LDA run on Ga4P2AsSb in P-42m (remark: doubtful: the gap is so narrow that the bands may be inverted) finished: hole mass (harmonic mean over directions) = 0.085 m_e
WC run on Li2MgGeSe2S2 in C2 finished: hole mass (harmonic mean over directions) = 0.605 m_e, energy of mixing from Li2MgGeS4 and Li2MgGeSe4 in the I-4 structure = 3.682 meV/atom
HLE17 run on In3Ir3ZrHf2Mg3 in Imm2 (remark: doubtful) finished: hole mass (harmonic mean over directions) = 0.605 m_e
r2SCAN+D3(BJ) run on Ca2AlTaO6 (calcium aluminum tantalum oxide) in Fm-3m finished: hole mass (harmonic mean over directions) = 1.137 m_e
LDA run on Cs4KCuO2Se in P4/mmm (remark: doubtful) finished: hole mass (harmonic mean over directions) = 1.987 m_e
HSE06 run on InLiLaNaCl6 in R3 finished: hole mass (harmonic mean over directions) = 3.671 m_e, elastic constant C11 = 15.54 GPa, elastic constant C12 = 18.29 GPa, elastic constant C13 = 11.06 GPa, elastic constant C33 = 25.91 GPa, elastic constant C44 = 4.91 GPa
LDA run on zinc diphosphide in Pna2_1 finished: hole mass (harmonic mean over directions) = 0.374 m_e, shear modulus (Hill average) = 47.82 GPa, Young's modulus (Hill average) = 120.4 GPa, Poisson's ratio (Hill average) = 0.259, longitudinal speed of sound in a polycrystal = 6.281 km/s [experiment: ZnP2 (P21/c): hole mass 4.27 m_e (along a, exciton reflectivity and transmission spectra); ZnP2 (P41212): shear modulus 39.3 GPa (single crystal, ultrasonic velocities)]
GGA-PBEsol run on Rb4ZnSb2 (rubidium zinc antimonide) in R-3m (remark: doubtful) finished: hole mass (harmonic mean over directions) = 1.680 m_e
WC run on Al3In3PAs5 in P3m1 finished: hole mass (harmonic mean over directions) = 0.155 m_e
BEEF-vdW run on CsRbK2Cl4 in P2/m (remark: doubtful) finished: hole mass (harmonic mean over directions) = 2.201 m_e
HSEsol run on Sn2Si7Ge in Cm finished: hole mass (harmonic mean over directions) = 0.184 m_e, energy of mixing from SnSi4 and SnGe4 in the C2/m structure = 5.504 meV/atom
r²SCAN run on AgCu3Cs4Po4 in I-42m (remark: doubtful) finished: hole mass (harmonic mean over directions) = 0.487 m_e
r2SCAN+D3(BJ)-ATM run on CsHSe in P2_1/m finished: hole mass (harmonic mean over directions) = 0.986 m_e
r²SCAN run on V2Li2MgBaO8 in P-3 (remark: doubtful) finished: hole mass (harmonic mean over directions) = 3.106 m_e
r2SCAN+D3(BJ) run on Ca2SiSe2S2 in Cc finished: hole mass (harmonic mean over directions) = 1.171 m_e
GLLB-SC run on HfSi3C4 in P-4m2 (remark: doubtful) finished: hole mass (harmonic mean over directions) = 0.750 m_e
r2SCAN+SOC run on Al2Ga2As2PSb in P2 finished: hole mass (harmonic mean over directions) = 0.177 m_e, energy of mixing from Ga2Al2As3Sb and Ga2Al2P3Sb in the Cmm2 structure = 2.777 meV/atom
mBEEF run on K2AgCuTe2 (potassium silver copper telluride) in P-6m2 finished: hole mass (harmonic mean over directions) = 0.175 m_e
BEEF-vdW run on LiVSe3 (lithium vanadium selenide) in Cm finished: hole mass (harmonic mean over directions) = 1.437 m_e, shear modulus (Hill average) = 6.31 GPa, Young's modulus (Hill average) = 15.65 GPa, Poisson's ratio (Hill average) = 0.240, longitudinal speed of sound in a polycrystal = 2.263 km/s
vdW-DF-C09 run on Ti2Pt2PbSi (titanium platinum lead silicide) in P-4m2 finished: hole mass (harmonic mean over directions) = 0.651 m_e
GGA-PBEsol run on Sc2Se3 in R-3c finished: hole mass (harmonic mean over directions) = 0.272 m_e, shear modulus (Hill average) = 29.61 GPa, Young's modulus (Hill average) = 78.01 GPa, elastic constant C11 = 102.5 GPa, elastic constant C12 = 52.01 GPa
GGA-PBEsol run on PdRb2TeSe in Imm2 (remark: doubtful) finished: hole mass (harmonic mean over directions) = 0.913 m_e
PBEsol+D3 run on PbCs2Cl5Br in I4mm (remark: doubtful) finished: hole mass (harmonic mean over directions) = 1.208 m_e
r²SCAN run on NbAg2LiSeS3 in Cm finished: hole mass (harmonic mean over directions) = 0.812 m_e, highest zone-centre vibration of the computed cell = 438.8 cm⁻¹, energy of mixing from LiAg2NbSe4 and LiAg2NbS4 in the P-42m structure = -1.971 meV/atom
r2SCAN+D3(BJ) run on Ba2IBr3 in P-4m2 (remark: doubtful) finished: hole mass (harmonic mean over directions) = 0.966 m_e
LAK run on ScBN2 in R3m finished: hole mass (harmonic mean over directions) = 0.646 m_e
r²SCAN run on MgAg2TiS4 (magnesium silver titanium sulfide) in I-4 finished: hole mass (harmonic mean over directions) = 1.122 m_e
AM05 run on CuAlO2 in Pna21 (remark: doubtful) finished: hole mass (harmonic mean over directions) = 7.944 m_e [experiment: CuAlO2 (delafossite 3R, R-3m): hole mass 0.6 m_e (single crystal, in the basal plane, 300 K, ARPES)]
HSE06 run on AuSbO2 in P2_1/m (remark: doubtful: it relaxed to a cell whose proportions differ from the given one's by over 8%) finished: hole mass (harmonic mean over directions) = 1.422 m_e, shear modulus (Hill average) = 12.35 GPa, Young's modulus (Hill average) = 31.83 GPa, highest zone-centre vibration of the computed cell = 642.9 cm⁻¹, Poisson's ratio (Hill average) = 0.288, longitudinal speed of sound in a polycrystal = 2.219 km/s
GGA-PBEsol run on manganese carbodiimide in P-6m2 (remark: doubtful: the gap is so narrow that the bands may be inverted) finished: hole mass (harmonic mean over directions) = 0.836 m_e
GGA-PBEsol run on NaTaAs2 (sodium tantalum arsenide) in I-42d finished: hole mass (harmonic mean over directions) = 0.575 m_e, elastic constant C11 = 45.87 GPa, elastic constant C12 = 24.19 GPa, elastic constant C13 = 23.14 GPa, elastic constant C33 = 28.60 GPa
SG4 run on InSiS3 in C2/m finished: hole mass (harmonic mean over directions) = 1.143 m_e